Simulation summary

Task: estimate the GW (G0W0 from HSE06) result for Ba$_3$Bi$_2$O$_5$Se (P4/mmm, tetragonal) (in the Ba$_3$In$_2$O$_5$Se lattice).
Answer: calculated E$_g$ 0.84 eV

Q: What does rVV10 give for Pt$_3$TeS$_3$Se$_2$ (Cm, monoclinic)?
A: The calculated E$_g$ is 0.00 eV.

Q: What does DFT-PBEsol give for Pt (+3% [111] uniaxial strain, lateral dimensions fixed)?
A: The calculated E$_g$ is 0.00 eV.
Measurements on unstrained Pt (Fm-3m) find a band gap of 0 eV (a metal, no gap).

Task: estimate the hybrid DFT (HSE06) result for pyrite-type SiN$_2$ (+1.5% [110] uniaxial strain).
Answer: calculated E$_g$ 6.57 eV

Task: estimate the DFT-PBEsol result for Al2ScZn (F-43m) (on the lattice of Mg2ScZn).
Answer: calculated E$_g$ 0.00 eV

Q: What does r2SCAN0 give for C3IN (P21/m) (at 1.5 GPa)?
A: The calculated E$_g$ is 4.80 eV.

Task: estimate the DFT-PBEsol result for α-CuGaO$_2$.
Answer: calculated E$_g$ 0.94 eV
Experimentally, CuGaO2 (R-3m) has a band gap of 2.55 eV (powder, optical absorption).

Q: What does HSEsol give for NiPt$_2$Ag$_3$Bi$_6$ (R-3, rhombohedral)?
A: The calculated E$_g$ is 0.00 eV.

Q: What does hybrid DFT (HSE06) give for Ti$_2$SnN (R-3m, rhombohedral)?
A: The calculated E$_g$ is 0.00 eV.

Task: estimate the r2SCAN+rVV10 result for NbTiGe (P-62m, hexagonal).
Answer: calculated E$_g$ 0.00 eV

Q: What does TPSSh give for MgCd$_3$Hg$_2$Te$_6$ (P3m1, trigonal) (+1.2% [1-100] uniaxial strain)?
A: The calculated E$_g$ is 0.77 eV.

Q: What does hybrid DFT (HSE06) give for Ta2WB6 (R-3m)?
A: The calculated E$_g$ is 0.00 eV.

Task: estimate the DFT (LDA) result for KNaIn$_2$Br$_4$ (P2/m, monoclinic).
Answer: calculated E$_g$ 2.14 eV

Q: What does r2SCAN0 give for Cd$_2$Si$_2$PSbAs$_2$ (C2, monoclinic) (+2% [010] uniaxial strain, lateral dimensions fixed)?
A: The calculated E$_g$ is 2.06 eV.

Q: What does WC give for ScZrS (P4/nmm, tetragonal)?
A: The calculated E$_g$ is 0.00 eV.

Task: estimate the hybrid DFT (HSE06) result for LaYO$_3$ (P-3m1, trigonal) (2/2 SL).
Answer: calculated E$_g$ 5.53 eV